Calculated properties

Q: What does DFT-PBE give for NaAuO$_2$ (sodium gold oxide) in C2/m, #12?
A: The calculated band gap is 1.07 eV.

Task: estimate the MACE-MPA-0 (machine-learned potential) result for neutral zirconium on the magnesium site (4-fold site) in Mg$_2$Zr$_3$O$_8$ (magnesium zirconium oxide) in P6$_3$mc, #186 (26 atoms per supercell, pure elements as reference).
Answer: E$_f$ -0.25 eV

Q: What does DFT-PBE give for NiFe7N2 in P4/mmm?
A: The lattice constant a is 3.772 Å, the lattice constant c is 7.573 Å, the crystal density is 7.362 g cm⁻³, the average nearest-neighbor distance is 2.042 Å and the mean Ni–neighbor distance (12 nearest neighbors) is 2.658 Å.

Q: What does DFT-PBE give for a neutral magnesium monovacancy (site 2 of 2) in ordered Mg$_2$Ge$_{0.5}$Si$_{0.5}$O$_4$ in P3m1, #156 (28 atoms per supercell, pure elements as reference)?
A: The E$_f$ is 9.89 eV.

Q: What does DFT-PBE give for the (110) facet of Na$_2$Te (sodium telluride) in Fm-3m, #225 (thickness t = 10.2 Å)?
A: The valence band maximum below the vacuum level is 4.67 eV.

Task: estimate the PBE+D3(BJ) result for a nanosheet of Sn$_2$TiSSe$_5$ in Cm, #8 (1-layer-thick film).
Answer: cleavage energy 0.40 J/m^2

Q: What does DFT-PBEsol give for MgZn$_2$O$_3$ (magnesium zinc oxide) in P3m1, #156?
A: The V/N is 11.8 Å³ per atom.

Task: estimate the DFT-r2SCAN result for 2H-WS$_2$ in P6$_3$/mmc, #194.
Answer: m$_e$* 0.53 m_0

Task: estimate the DFT (LDA) result for a nanosheet of BiSb$_3$Se$_6$.
Answer: electron affinity (EA) 5.22 eV

Q: What does SCAN give for CaMgSe2 in P4/mmm?
A: The calculated band gap is 1.95 eV.

Q: What does DFT-r2SCAN give for TiTaCo6 in P4/mmm?
A: The mean density of states in a window of roughly ±0.4 eV centred on E$_F$ is 0.880 states/eV per atom.

Q: What does HSE06@PBE give for PbO in Pmn21?
A: The calculated min. direct gap is 2.708 eV.
Experimentally, PbO (P4/nmm) has a smallest direct gap of 2.84 eV (300 K, optical absorption).

Q: What does DFT-PBE give for the Co-Ni-Pt compound CoNiPt$_2$ in I4/mmm, #139?
A: The net magnetic moment μ is 0.84 μB per atom.

Task: estimate the SevenNet-l3i5 (machine-learned potential) result for the (110) facet of Fe-Ni compound FeNi$_2$ in I4/mmm, #139 (thickness t = 8.9 Å).
Answer: surface energy σ 2.01 J/m^2

Task: estimate the DFT-PBE result for Sc$_2$AlN$_3$ (scandium aluminum nitride) in P2$_1$/m, #11.
Answer: direction-averaged hole mass m$_h$ (harmonic mean) 0.445 m_0

Q: What does HSE06@PBE give for monoclinic InSe?
A: The calculated band gap is 1.04 eV.
Experiment gives InSe (ε and β) a band gap of 1.25 eV (298 K, direct, approximate).